With GGA-PBEsol, we obtain for rhombohedral Ga₄B₃As₇ (R3m, #160) a volume of 18.7 Å³/atom.

Calculations on tetragonal CaCuFeGe₂ (I4̄m2, #119) (biaxially strained by +2.4% in the (001) plane) with GGA-PBEsol (remark: not the ground state) yield a volume of 17.3 Å³/atom.

Calculations on trigonal RuAl₅ (P3̄m1, #164) with WC yield a volume of 15.5 Å³/atom.

When unstrained C4HN5 (P21/c) is measured, the volume is 12.72 Å³/atom (200 K, diffraction). With r2SCAN+D3(BJ), we obtain for monoclinic C₄HN₅ (P2₁/c, #14) (+1.5% strain applied along the [100] axis) a volume of 12.3 Å³/atom.